DFT results

K₁₁Zr₂₄N₃₆ [P3̄1m, no. 162] by r2SCAN meta-GGA → volume per atom 14.5 A^3/atom
K₄LiCuAs₂ [C2/m, no. 12] by r2SCAN meta-GGA → volume per atom 28.8 A^3/atom
L12 HoGa₃ by HSE06 hybrid DFT → volume per atom 19.0 A^3/atom; vs lab value: volume 18.99 Å³/atom (diffraction)
RbBa₂La₁₈Cu₃₂Au₆ [R3̄m, no. 166] by r2SCAN meta-GGA → volume per atom 23.2 A^3/atom